DFT results

monoclinic RuNa2SbO6 in C2/m | r2SCAN | mean atomic volume: 11.4 Å^3/atom
orthorhombic GdOF in Pnma | PBE | mean atomic volume: 13.3 Å^3/atom
ZrGe2O6 in P-31m | PBE | mean atomic volume: 10.8 Å^3/atom
orthorhombic K2O7Cl in Cmcm | r2SCAN | mean atomic volume: 15.2 Å^3/atom
triclinic CrSr2N3 in P-1 | r2SCAN | mean atomic volume: 15.6 Å^3/atom; vs experiment: volume 15.60 Å³/atom (173 K, diffraction)
tetragonal ZnLiRbS2 in I-4m2 | r²SCAN+rVV10 | mean atomic volume: 21.1 Å^3/atom
monoclinic PtCoO4 in P21/c | r2SCAN | mean atomic volume: 8.9 Å^3/atom
cubic PaScBa2O6 in Fm-3m | PBE | mean atomic volume: 15.9 Å^3/atom
zircon-type YbPO4 | r2SCAN | mean atomic volume: 11.6 Å^3/atom; vs experiment: volume 11.52 Å³/atom (diffraction)
tetragonal OsGaSr2O6 in P4/mmm | HSE06 | mean atomic volume: 12.0 Å^3/atom
LuGeSe3 in R-3 | r²SCAN+rVV10 | mean atomic volume: 26.3 Å^3/atom
orthorhombic TaNa3Se2S2 in Fmm2 | r²SCAN+rVV10 | mean atomic volume: 24.0 Å^3/atom
Zn2In2Te5 in C2 | r2SCAN | mean atomic volume: 33.2 Å^3/atom
tetragonal GaBa2CsTe4 in I-42m | r2SCAN | mean atomic volume: 39.5 Å^3/atom
cubic MoFeSr2O6 | r2SCAN | mean atomic volume: 12.3 Å^3/atom; vs experiment: MoFeSr2O6 (I4/mmm): volume 12.28 Å³/atom (diffraction)
tetragonal LuNa3Sb2 in I-42d | r2SCAN | mean atomic volume: 31.4 Å^3/atom
tetragonal AgCsCl3 in I4/mmm | HSEsol | mean atomic volume: 27.8 Å^3/atom; vs experiment: volume 28.23 Å³/atom (diffraction)
tetragonal Co4LaKAs4 in P4/mmm | r2SCAN | mean atomic volume: 18.8 Å^3/atom
cubic ordered RhIn0.5Al0.5 in Fm-3m | r2SCAN | mean atomic volume: 14.9 Å^3/atom
orthorhombic Mn3Ba2As4 in Cmmm | r2SCAN | mean atomic volume: 24.6 Å^3/atom
TaTe2Cl6 in C2/m | r²SCAN+rVV10 | mean atomic volume: 30.2 Å^3/atom; vs experiment: TaTe2Cl6 (P-1): volume 28.74 Å³/atom (diffraction)
orthorhombic CoZr3 in Cmcm | r2SCAN | mean atomic volume: 19.9 Å^3/atom; vs experiment: volume 19.83 Å³/atom (diffraction)
orthorhombic La2LiNTe2 in Ibam | PBE | mean atomic volume: 29.8 Å^3/atom
orthorhombic V3OF5 in Pmn21 | r2SCAN | mean atomic volume: 11.8 Å^3/atom